Simulation summary

formula	symmetry	system	method	remark	result	expt.
LiCu<sub>3</sub>ZrTe<sub>4</sub>	P-43m	-	PET-OMat-S (machine-learned potential)	-	incompressibility 37 GPa	-
NiAuCu<sub>2</sub>In<sub>8</sub>	I4/mmm	-	GGA-PBEsol	-	elastic stiffness coefficient c<sub>44</sub> 37.34 GPa; Poisson's ratio (Hill) 0.316; polycrystalline longitudinal sound velocity 3.743 km s⁻¹; speed of sound (shear waves, polycrystal) 1.942 km s⁻¹; Debye temperature Θ<sub>D</sub> from the average sound velocity 235.4 K	-
Sc4RhAg3	P4/mmm	-	PET-OMAD-S (machine-learned potential)	-	Hill shear modulus 33.00 GPa; E<sub>Hill</sub> 88.77 GPa; elastic stiffness coefficient c<sub>11</sub> 120.3 GPa; elastic stiffness coefficient c<sub>12</sub> 84.62 GPa; elastic stiffness coefficient c<sub>13</sub> 83.40 GPa; elastic stiffness coefficient c<sub>33</sub> 116.6 GPa	-
Ni<sub>3</sub>CoInBi	P-6m2	-	DFT-LDA	-	formation energy 0.11 eV per atom	-
X2-yttrium monosilicate	-	(001) in-plane biaxial strain of +2%	SevenNet-l3i5 (machine-learned potential)	-	total energy per atom referenced to zero strain 7.321 meV/atom; direction-averaged in-plane stress σ<sub>ip</sub> (positive for tension) 4.141 GPa	-
HfReIr2Co2Al2	P-4m2	-	SOGGA	-	average DOS within approximately ±0.2 eV of the Fermi level 0.776 states/eV per atom; degree of spin polarisation around E<sub>F</sub> 17.37 %; largest local magnetic moment (spin contribution) 0.288 μB	-
CaAgAs	P-62m	-	r²SCAN	-	Debye temperature Θ<sub>D</sub> from the average sound velocity 315.5 K	Debye temperature = 278 K (single crystal, calorimetric, low-temperature Cp/T fit with T^3 and T^5 terms)
TiAs2O6F2	P-3m1	-	SevenNet-0+D3(BJ) (machine-learned potential)	-	lowest zone-centre optic mode frequency (negative when imaginary) -104.0 cm-1	-
Ni<sub>6</sub>Al<sub>5</sub>Si	Cmmm	-	HSEsol	-	average DOS within approximately ±0.4 eV of the Fermi level 0.260 states/eV per atom	-
Al<sub>3</sub>NiRh	P3m1	-	HSE	-	incompressibility 149 GPa	-
SrNiMnGe<sub>2</sub>	I-4m2	(110) in-plane biaxial strain of -1%	GAM	doubtful	V/N 19.3 Å3/atom	-
Co<sub>3</sub>RuAg<sub>6</sub>Cu<sub>6</sub>	Pm	uniaxial strain ε = -0.5% along [100]	GGA-PBEsol	-	a-axis lattice constant 4.614 Å; cell length b 2.663 Å; unit cell dimension c 17.51 Å; volumetric mass density 10.12 g cm⁻³; average nearest-neighbour interatomic distance 2.601 Å; shortest Ag–neighbor distance in the first coordination shell 2.655 Å	-